Compound  System  Method  Result  experimental value
antifluorite Li<sub>2</sub>S  uniaxially strained by -3% along [111]  GW (G₀W₀@PBE)  calculated VBM–CBM gap 4.97 eV  -
alpha-Ge  at 2 GPa  Tersoff (force field)  atomic volume 22.1 A^3/atom  Ge (Fd-3m) at ambient pressure: volume = 22.64 Å³/atom (298 K, diffraction)